Computed values

| Compound | Symmetry | Case | Method | Remark | Result | expt. |
|---|---|---|---|---|---|---|
| TiSi3C4 | P3m1 | - | GFN1-xTB (tight binding) | - | volume 11 Å3/atom | - |
| TaWN2 | P3m1 | +3% biaxial strain in the (11-20) plane, other dimensions held | PBE | - | average nearest-neighbor distance 2.029 Å; minimum first-shell coordination distance d_min of W 2.015 Å; d_max from W to its first coordination shell 2.159 Å | - |
| ordered Ge1.5Si1.5N4 | Pm | [010] axis strained uniaxially by -2.25% | PBEsol | - | d_max from Si to its first coordination shell 1.758 Å; mean transverse strain ε_trans 0.449 % | - |
| MnFeCo2Ni4 | Pmm2 | - | MACE-MPA-0 (machine-learned potential) | without LO-TO splitting | top zone-centre optical mode 255 cm-1 | - |
| rock-salt TiN | Fm-3m | - | revTPSS | - | volume 10 Å3/atom | volume 9.51 Å³/atom (diffraction) |
| NiCuIn4 | I422 | - | MACE-MPA-0 (machine-learned potential) | without LO-TO splitting | top zone-centre optical mode 174 cm-1 | - |
| Ti3VSi4 | Pmmm | [100] axis strained uniaxially by +2.4% | PBEsol | - | average DOS within approximately ±0.2 eV of the Fermi level 0.673 states/eV per atom; uniaxial normal stress (compression negative) 3.136 GPa | - |
| PbSnP2 | R3m | - | PBE+D3(BJ) | - | m_e* 0.39 m0 | - |
| ordered W0.5Mo0.5S2 | - | atomically thin sheet, uniaxial Δa/a_0 = +1.6%, with a the shortest lattice vector | PET-OMat-S+D3(BJ) (machine-learned potential) | without LO-TO splitting | top zone-centre optical mode 452 cm-1 | - |
| SnGe2STe2 | Cm | - | HSE06@PBE | - | computed direct gap E_g,dir 0.920 eV | - |
| PbPS3 | P21/c | - | PBEsol | - | E_f -0.5 eV per atom | - |
| Cs2FI | R-3m | - | PET-MAD-S 1.6 (machine-learned potential) | - | frequency of the lowest Γ-point optical mode (negative values denote imaginary frequencies) 47.50 cm-1 | - |
| WMo3S4Te4 | Pm | +0.5% biaxial strain parallel to (001) | r²SCAN+D3(BJ) | - | average DOS within approximately ±0.4 eV of the Fermi level 0.296 states/eV per atom; strain energy 0.685 meV/atom; mean in-plane stress σ_∥ (positive = tensile) 0.962 GPa | - |
| defect chalcopyrite CdGa2Te4 | - | - | PBE | doubtful | static k value 13 | - |
| ordered Hf0.5Ti0.5C | Cm | - | PET-OMAD-S (machine-learned potential) | - | frequency of the lowest Γ-point optical mode (negative values denote imaginary frequencies) 143.2 cm-1 | - |
| SiO2 | P6_222 | - | GLLB-SC | doubtful: the differences between the cells may be largely numerical noise or rounding | hole effective mass (harmonic mean over directions) 5.371 m0 | - |